{"formula": "MgTlO6Br", "sg": "#149", "xc": "SCAN", "DOS within ~0.2 eV of E_F [states/eV per atom]": 0.455}
{"formula": "rhodium cobalt antimonide (Rh2CoSb)", "sg": "#139", "xc": "DFT-HSE06", "average volume per atom [Å^3/atom]": 14.7}
{"formula": "CoNi7B4", "sg": "Amm2", "xc": "SevenNet-0 (machine-learned potential)", "modulus of rigidity (Hill average) [GPa]": 72.10, "Hill-averaged Young's modulus [GPa]": 196.0, "Poisson's ratio (Hill)": 0.359, "polycrystalline longitudinal sound velocity [km s⁻¹]": 6.386, "S-wave velocity of the polycrystalline material [km s⁻¹]": 2.991, "Debye temperature (elastic) [K]": 485.4}
{"formula": "LiOsCl6", "sg": "R-3", "xc": "SevenNet-0 (machine-learned potential)", "average volume per atom [Å^3/atom]": 23.4}
{"formula": "ordered Mg0.5Zn0.5S0.5Se0.5", "sg": "#160", "case": "biaxially strained by -1% in the (10-10) plane", "xc": "DFT-PBEsol", "average volume per atom [Å^3/atom]": 22.3}
{"formula": "C26H17F2NO4", "sg": "#2", "case": "under 6 GPa", "xc": "rVV10", "average volume per atom [Å^3/atom]": 7.9, "measured": "C26H17F2NO4 (P-1) at ambient pressure: volume 10.11 Å³/atom (173 K, diffraction)"}
{"formula": "Ti4Al3 intermetallic", "sg": "#191", "xc": "DFT-PBEsol", "E_form [eV per atom]": -0.36}
{"formula": "brownmillerite Sr2In2O5", "case": "-1.5% strain applied along the [010] axis", "xc": "DFT-r2SCAN", "average electron effective mass [mₑ]": 0.32}
{"formula": "C32H30O8S2", "sg": "#2", "case": "under 0.5 GPa", "xc": "rVV10", "remark": "doubtful: the k-points may have missed a band edge, or a crossing of bands", "average electron effective mass [mₑ]": 4.06}
{"formula": "Hf2NiAl3 intermetallic", "sg": "#166", "xc": "DFT-HSE06", "calculated energy gap [eV]": 0.00}
{"formula": "Ta2Au intermetallic", "sg": "#12", "case": "using the V2Au cell parameters", "xc": "WC", "DOS within ~0.2 eV of E_F [states/eV per atom]": 0.717}
{"formula": "GaSb", "sg": "Fm-3m", "xc": "DFT-PBEsol", "c44 [GPa]": 9.34, "Poisson's ratio (Hill)": 0.355, "polycrystalline longitudinal sound velocity [km s⁻¹]": 3.683, "S-wave velocity of the polycrystalline material [km s⁻¹]": 1.746, "Debye temperature (elastic) [K]": 205.3, "measured": "GaSb (F-43m): longitudinal speed of sound 4.26 km/s (298 K), transverse speed of sound 2.52 km/s, Debye temperature 266 K; GaSb (zincblende, F-43m): Poisson's ratio 0.31"}